| crystal | symmetry | case | experimental value | method | remark | result |
|---|---|---|---|---|---|---|
| orthorhombic TiCu4Al | Cmmm | - | - | DFT-r2SCAN | without LO-TO splitting | highest phonon wavenumber at q = 0 (without LO–TO splitting) 318 1/cm |
| monoclinic CoTlSi | P2_1/m | - | - | MACE-MPA-0 (machine-learned potential) | - | Hill-averaged shear modulus G_H 19.93 GPa; Young's modulus E in the Hill approximation 53.59 GPa; Poisson's ratio (Voigt–Reuss–Hill average) 0.345; longitudinal acoustic velocity (polycrystalline average) 3.009 km s⁻¹; polycrystalline shear wave velocity 1.464 km s⁻¹; elastic Debye temperature θ_D 189.2 K |
| cubic LiCa4Ga3N6 | Im-3m | - | - | DFT (LDA) | - | m_e* 0.26 m₀ |
| trigonal MgHgZnS3 | P3m1 | - | - | DFT-PBEsol | doubtful | total (electronic + ionic) dielectric constant 11.5 |
| 9R-BaRuO3 | R-3m | -1.6% uniaxial strain along [0001] | - | DFT-r2SCAN | - | strain averaged over the two transverse directions 0.442 % |
| Mg4ZnSe5 | I-4m2 | - | - | SevenNet-l3i5 (machine-learned potential) | - | formation energy -1.13 eV/atom |
| K3AlP2 | Ibam | - | - | r²SCAN+D4 | without LO-TO splitting | highest phonon wavenumber at q = 0 (without LO–TO splitting) 374 1/cm |
| Zr2HfIn3 | P4/mmm | - | - | PET-OMAD-S (machine-learned potential) | without LO-TO splitting | highest phonon wavenumber at q = 0 (without LO–TO splitting) 192 1/cm |
| monoclinic Ca2LaNbO6 | C2/m | - | - | DFT-r2SCAN | - | formation energy -3.26 eV/atom |
| hexagonal AgLaSn | P6_3/mmc | - | - | DFT-r2SCAN | - | theoretical electronic band gap 0.00 eV |
| orthorhombic SrZn2GaGe | Fmm2 | - | - | PBEsol+D3(BJ) | - | near-Fermi-level density of states (DOS, window half-width ≈ 0.4 eV) 0.225 states/eV per atom |
| TiHg | Pmma | - | - | DFT-HSE06 | - | theoretical electronic band gap 0.00 eV |
| tetragonal TiGaAl2 | I4/mmm | - | - | DFT-HSE06 | - | formation energy -0.45 eV/atom |
| Mg2Si2P3Sb | C2 | - | - | DFT-PBEsol | - | m_e* 0.30 m₀ |
| monoclinic BaAgBiSeS2 | Pm | - | - | SCAN+rVV10 | doubtful: it includes the strain energy of another functional's geometry | formation energy -0.99 eV/atom |
| Ag2CdGeS4 | I-42m | -2% uniaxial strain along [100] | - | DFT-PBEsol | - | energy relative to the unstrained structure 0.818 meV per atom; tension-positive uniaxial stress -0.573 GPa |
| trigonal NaLiMgSe2 | P3m1 | - | - | LDA+SOC | - | theoretical lowest direct band-gap energy E_dir 1.788 eV |
| tetragonal Sc4PS4 | I4/m | - | - | DFT-r2SCAN | - | electrical resistivity at 300 K 33.9 micro-ohm cm |
| MgSnZn2Te4 | I-4 | - | - | HSE12+SOC | - | V/N 33.9 A^3/atom |
| trigonal YSc3In2N6 | P3m1 | +1.5% (10-10) biaxial strain | - | PET-OMat-S (machine-learned potential) | - | energy relative to the unstrained structure 6.357 meV per atom; mean biaxial stress (tension positive) 5.275 GPa |
| GaAlB2Sb4 | Cm | - | - | AM05 | - | V/N 23.3 A^3/atom |
| tetragonal Ga2GeTe | I-42d | +1% (001) biaxial strain | - | CAM-B3LYP | - | theoretical electronic band gap 3.01 eV |
| monoclinic VZn5 | P2/m | constrained to the ZrZn5 lattice | - | DFT-r2SCAN | - | mean NN distance 2.680 Å; average nearest-neighbor distance at the 12-coordinate V site 2.793 Å |
| rhombohedral BiOF | R-3m | - | BiOF (P4/nmm): volume = 14.57 Å³/atom (diffraction) | DFT-PBEsol | - | V/N 15.3 A^3/atom |
| Pb2Sn2SSe3 | Pmm2 | -0.75% uniaxial strain along [010] | - | DFT-PBEsol | - | V/N 26.4 A^3/atom |
| orthorhombic Ta2HfW3 | Cmmm | - | - | optB88-vdW | - | near-Fermi-level density of states (DOS, window half-width ≈ 0.2 eV) 0.953 states/eV per atom |
| Co2AuSn2 | P3m1 | at 3 GPa | - | DFT-HSE06 | - | theoretical electronic band gap 0.00 eV |
| trigonal Ge5SnS4Se2 | P-3m1 | - | - | DFT-r2SCAN | without LO-TO splitting | highest phonon wavenumber at q = 0 (without LO–TO splitting) 245 1/cm |
| orthorhombic In4AsSb3 | Pmm2 | - | - | PET-OMat-S (machine-learned potential) | - | formation energy -0.14 eV/atom |
| trigonal GaB2As3 | P3m1 | constrained to the GaB2P3 lattice | - | HSE12 | doubtful | theoretical electronic band gap 0.36 eV |
| Sr2ScBiO6 | R-3 | - | - | DFT-HSE06 | - | theoretical electronic band gap 3.95 eV |
| tetragonal KC2S2 | I4/mmm | - | - | r²SCAN+D3(BJ) | without LO-TO splitting | highest phonon wavenumber at q = 0 (without LO–TO splitting) 1475 1/cm |